Compound, Space group, Theory, Remark, Volume per atom [Å³/atom], expt.
PtSbSe, Pmn21, DFT (r2SCAN), -, 22.6, -
Ge2 Sn1, I4_1/amd, MACE-MPA-0 (machine-learned potential), -, 27.0, -
ordered TaW0.8Mo0.2, P4/mmm, DFT (r2SCAN), -, 16.7, -
Ge1 Pb1 Rb2 Se4 Sn1, Cm, DFT (PBEsol), -, 30.3, -
Cd1 Pb1 Se4 Sn2, Cccm, PET-OMAD-S (machine-learned potential), -, 25.9, -
Cu1 In1 Lu1, P-62m, DFT (PBEsol), -, 19.4, -
tungsten digermanide (WGe2), Pnma, DFT (r2SCAN), -, 15.7, -
Al3 As1 Ga3 N2 P3, Cm, DFT (PBEsol), -, 17.0, -
Ta2NbRu3GeSi2, Amm2, N12, -, 14.8, -
Ni1 Pd2, I4/mmm, SevenNet-0 (machine-learned potential), -, 14.0, -
Ru1 Zr1, Cmcm, hybrid DFT (HSE06), -, 17.4, Ru1 Zr1 (Pm-3m): volume = 17.21 Å³/atom (diffraction)
lead monoselenide (PbSe), P6_3/mmc, r²SCAN+rVV10, -, 29.3, "PbSe (Fm-3m): volume = 28.45 Å³/atom (120 K, diffraction)"
ordered Mo0.25W0.75Pt2, C2/m, PET-OMAD-S (machine-learned potential), -, 14.9, -
Mg1 Se4 Si1 Tl2, I-42m, DFT (PBEsol), -, 25.6, -
Ge1 Mg2 O6 Si1, C2/m, DFT (PBEsol), -, 8.7, -
Nb2 Pt1 Ta3, Cmmm, MACE-MPA-0 (machine-learned potential), -, 17.7, -
Nb2TeS2, Cm, DFT (PBEsol), -, 20.3, -
Sc4Sn2N, I4/mmm, DFT (PBEsol), -, 19.9, -
Cu1 K2 O2, I4/mmm, DFT (PBEsol), -, 19.3, -
Si2 Ti2 Zr1, P4/mbm, SG4, -, 15.9, -
Fe4 Ni5, I4/mmm, MACE-MPA-0 (machine-learned potential), -, 11.4, -
Ge1 N4 Si2, Pm, DFT (r2SCAN), -, 11.0, -
Mg5 Ni1 Zn4, P4/mmm, DFT (r2SCAN), -, 16.4, -
Co1 Ni2 Si3, P4/mmm, GFN1-xTB (tight binding), doubtful: it relaxed to a cell whose proportions differ from the given one's by over 8%, 12.1, -